Computed values

* ordered Zr$_{0.5}$Ti$_{0.5}$Se$_{2}$ (P2/m): HSE06+D3(BJ) (remark: without LO-TO splitting) highest zone-center phonon 309 cm⁻¹
* B2 MnPd, +1.2% biaxial strain in the (001) plane: r2SCAN (remark: not the ground state; without LO-TO splitting) highest zone-center phonon 210 cm⁻¹
* MgY$_{2}$Te$_{4}$ (R$\bar{3}$m): rVV10 (remark: without LO-TO splitting) highest zone-center phonon 225 cm⁻¹
* La$_{2}$Ge$_{2}$Se (R$\bar{3}$m): PET-OMAD-S (machine-learned potential) (remark: without LO-TO splitting) highest zone-center phonon 201 cm⁻¹
* HfZrPd$_{2}$Cu$_{2}$Al$_{2}$ (P$\bar{4}$m2): PET-OMAD-S (machine-learned potential) (remark: without LO-TO splitting) highest zone-center phonon 274 cm⁻¹
* TiWCrC$_{3}$ (P3m1), on the lattice of TiWTaC3: SevenNet-l3i5 (machine-learned potential) (remark: without LO-TO splitting) highest zone-center phonon 637 cm⁻¹
* W3MoC4 (Amm2): PET-MAD-S 1.6 (machine-learned potential) (remark: without LO-TO splitting) highest zone-center phonon 732 cm⁻¹
* BiIn$_{2}$SbTe$_{6}$ (Cm): r²SCAN+D3(BJ) (remark: without LO-TO splitting) highest zone-center phonon 169 cm⁻¹
* Ta2Au3 (P4/nmm): PBEsol (remark: without LO-TO splitting) highest zone-center phonon 160 cm⁻¹
* Mg$_{4}$NiRh (Cmmm), -3% biaxial strain in the (010) plane: PBEsol (remark: without LO-TO splitting) highest zone-center phonon 330 cm⁻¹
* CsK$_{2}$TlCl$_{4}$ (P2/m): r2SCAN (remark: without LO-TO splitting) highest zone-center phonon 156 cm⁻¹
* ScIn$_{3}$Se$_{6}$ (R3), on the lattice of ScIn3S6: r2SCAN (remark: without LO-TO splitting) highest zone-center phonon 302 cm⁻¹
* PtCuAl$_{2}$ (Cm): SevenNet-0 (machine-learned potential) (remark: without LO-TO splitting) highest zone-center phonon 351 cm⁻¹
* TaNiSi (F-43m): PBEsol (remark: without LO-TO splitting) highest zone-center phonon 309 cm⁻¹
* LaCu$_{4}$In (Cmmm): PET-OMAD-S (machine-learned potential) (remark: without LO-TO splitting) highest zone-center phonon 226 cm⁻¹
* KRhS$_{2}$ (R$\bar{3}$m): PET-OMat-S (machine-learned potential) (remark: without LO-TO splitting) highest zone-center phonon 309 cm⁻¹
* Pb$_{3}$SnSTe$_{3}$ (R3m), +2% uniaxial strain along [0001], other dimensions held: PBEsol (remark: without LO-TO splitting) highest zone-center phonon 178 cm⁻¹
* CdS (Pmmn): PBEsol (remark: without LO-TO splitting) highest zone-center phonon 331 cm⁻¹; vs experiment: CdS (F-43m): highest zone-centre phonon 246 cm⁻¹ (film, 4.1 nm, 100 K, in situ resonant Raman)
* Be$_{2}$Si$_{2}$PSb$_{3}$ (C2): PBEsol (remark: without LO-TO splitting) highest zone-center phonon 571 cm⁻¹
* SiO$_{2}$ (P6$_{3}$22), +2.4% uniaxial strain along [0001]: PET-OMAD-S (machine-learned potential) (remark: without LO-TO splitting) highest zone-center phonon 1190 cm⁻¹; vs experiment: unstrained SiO2 (P42/mnm): highest zone-centre phonon 966.2 cm⁻¹ (Raman)
* Ni$_{4}$ZnAs$_{3}$ (P$\bar{6}$m2): PBEsol (remark: without LO-TO splitting) highest zone-center phonon 315 cm⁻¹
* VNi (P2$_{1}$/m), -0.8% uniaxial strain along [010]: HSE06 (remark: without LO-TO splitting) highest zone-center phonon 315 cm⁻¹
* CuAlSe$_{2}$ (Pm), at 0.5 GPa: r²SCAN+D3(BJ) (remark: without LO-TO splitting) highest zone-center phonon 381 cm⁻¹
* RbAlF4 (P4/mmm): PET-MAD-S 1.6 (machine-learned potential) (remark: without LO-TO splitting) highest zone-center phonon 678 cm⁻¹